Simulation summary

| Compound | Space group | Case | Theory | Remark | Result | measured |
|---|---|---|---|---|---|---|
| Au2CuSn4 | C2/m | - | WC | - | density of states within about 0.2 eV of the Fermi level 0.337 states/eV per atom | - |
| Nb5MoCo4 | P4/mmm | -1% biaxial strain in the (001) plane | GGA-PBEsol | - | density of states within about 0.2 eV of the Fermi level 1.167 states/eV per atom; energy relative to the unstrained cell 3.990 meV/atom; mean in-plane stress, positive in tension -3.871 GPa | - |
| hcp nickel | P63/mmc | - | r²SCAN | - | density of states within about 0.2 eV of the Fermi level 1.521 states/eV per atom; mean Fermi velocity 2.572 10⁵ m/s; spin polarisation near the Fermi level -80.94 %; largest spin moment on one atom 0.747 μB | Ni (Fm-3m): ordered moment 0.62 μB (for Ni, neutron scattering) |
| MnRhNiAl | Pmmm | - | LDA | - | density of states within about 0.2 eV of the Fermi level 0.411 states/eV per atom; mean Fermi velocity 4.371 10⁵ m/s; spin polarisation near the Fermi level 4.91 %; shear modulus (Hill average) 74.57 GPa; Young's modulus (Hill average) 199.9 GPa; largest spin moment on one atom 3.370 μB | - |
| Au7Pb | Fm-3m | - | r2SCAN+rVV10 | doubtful | density of states within about 0.2 eV of the Fermi level 0.339 states/eV per atom | - |
| Fe3Ni5 | R-3m | at 2.5 GPa | r²SCAN | - | density of states within about 0.2 eV of the Fermi level 0.810 states/eV per atom; spin polarisation near the Fermi level -66.00 %; largest spin moment on one atom 2.904 μB | - |
| TaNbCN | R-3m | - | r²SCAN | - | density of states within about 0.2 eV of the Fermi level 0.259 states/eV per atom | - |
| Ni3Pb | Pm-3m | - | AM05 | - | density of states within about 0.2 eV of the Fermi level 0.725 states/eV per atom; mean Fermi velocity 1.327 10⁵ m/s | - |
| Pt6GeSi2 | Fmmm | +1.6% biaxial strain in the (001) plane | GGA-PBEsol | - | density of states within about 0.2 eV of the Fermi level 0.260 states/eV per atom; energy relative to the unstrained cell 9.985 meV/atom; mean in-plane stress, positive in tension 6.333 GPa | - |
| La2AuZnSi2 | P-6m2 | - | GGA-PBEsol | - | density of states within about 0.2 eV of the Fermi level 0.901 states/eV per atom | - |
| L12 PdCu3 | Pm-3m | -1% uniaxial strain along [001] | r²SCAN | - | density of states within about 0.2 eV of the Fermi level 0.362 states/eV per atom; mean Fermi velocity 7.304 10⁵ m/s; energy relative to the unstrained cell 0.386 meV/atom; uniaxial stress, positive in tension -0.906 GPa | - |
| LiPtPd2 | P4/mmm | - | GGA-PBEsol | - | density of states within about 0.2 eV of the Fermi level 0.781 states/eV per atom; mean Fermi velocity 3.879 10⁵ m/s; shear modulus (Hill average) 65.31 GPa; Young's modulus (Hill average) 173.2 GPa; elastic constant C11 215.7 GPa; elastic constant C12 123.2 GPa | - |